Computed values

rhombohedral Ba2NF in R-3m | DFT (r2SCAN) | volume: 22.9 Å³ per atom
monoclinic K2Ca2IrO6 in C2/m | DFT (r2SCAN) | largest atomic moment: 1.21 μB | magnetisation: 0.00 T | lead of parallel spins over the best other order: -15 meV per magnetic atom
monoclinic SrZnB2O5 in C2 | r²SCAN+rVV10 | formation energy: -2.65 eV per atom
tetragonal NbSiO4 in I41/amd | DFT (r2SCAN) | volume: 10.7 Å³ per atom
orthorhombic gallium antimonate in Cmmm | r²SCAN+rVV10 | volume: 10.7 Å³ per atom
trigonal HfSeS in P3m1 | r²SCAN+D4 | magnetic moment: 0.00 μB per atom
tetragonal gadolinium disilicide, (107) surface | DFT (r2SCAN) | work function: 3.91 eV
cubic lanthana | an optimally tuned hybrid (PBE-based, with a spin-orbit correction) | theoretical excess of the least direct gap over the band gap, by the optimally tuned hybrid: 0.12 eV
rhombohedral CaTiMo(PO4)3 in R3c | r²SCAN+U | formation energy: -2.77 eV per atom
Sr3Sn2O7 in I4/mmm | DFT (r2SCAN) | shear modulus: 82 GPa | Young's modulus: 206 GPa
orthorhombic Ti3GeO8 in C222, point defect In_{Ti} | the study of a defect (r²SCAN, against HSE06's band edges) | defect's formation energy in mid-gap, under the growth that favours it: 1.47 eV
SmCrO3 in Pnma | HSE06, on the structure from r²SCAN | electronic permittivity: 4.72
orthorhombic Pb3ZrTi2O9 in Pmm2 | DFT (r2SCAN) | density: 7.75 g/cm³ | energy above competing phases: 23 meV/atom | cohesive energy: 5.86 eV/atom
Zr2Ti2Co2In5 in P2/m | DFT (r2SCAN) | bulk modulus: 100 GPa
C in Immm | r²SCAN+rVV10 | volume: 10.2 Å³ per atom; vs lab value: volume 10.30 Å³/atom (diffraction)
rock salt strontia | DFT (r2SCAN) | shear modulus: 60 GPa | Young's modulus: 148 GPa; vs lab value: shear modulus 58.7 GPa, Young's modulus 146.9 GPa (240 K, Hill average of single-crystal elastic constants)